Calculated properties

Measurements on CuMnAs (Pnma) find an ordered moment of 4.3 μB (for Mn, give or take 0.2, at 6 K, by neutron diffraction, on a single crystal of Cu₀.₉₈Mn₀.₉₆As). DFT (PBEsol) predicts that CuMnAs [Pmm2] (+1% biaxial strain in the (001) plane, other dimensions held) has a N(E) within ~0.2 eV of E_F of 0.604 states/eV per atom, a near-E_F spin polarization of 12.06 %, a maximum site-projected spin moment of 3.315 Bohr magnetons, a strain energy of 1.477 meV atom⁻¹ and a mean in-plane stress (negative in compression) of 2.129 GPa. DFT (PBE) gives Co3Pd [C2/m] a net spin moment of 1.39 μ_B/atom. CHGNet 0.3.0 (machine-learned potential) gives MgBe2As2 [P-3m1] (cell parameters taken from MgBe2P2) an elastic stiffness constant C44 of 26.14 GPa, an isotropic Poisson ratio (VRH) of 0.438, an aggregate compressional wave velocity V_P of 5.003 km/s, a transverse wave speed c_T in a polycrystalline solid of 1.658 km/s and a Debye temperature from elastic wave velocities of 231.0 K. DFT (PBE) predicts that a sheet of GeSe (in-plane ε_xx = ε_yy = -2%) has a conduction band minimum below the vacuum level of 3.41 eV.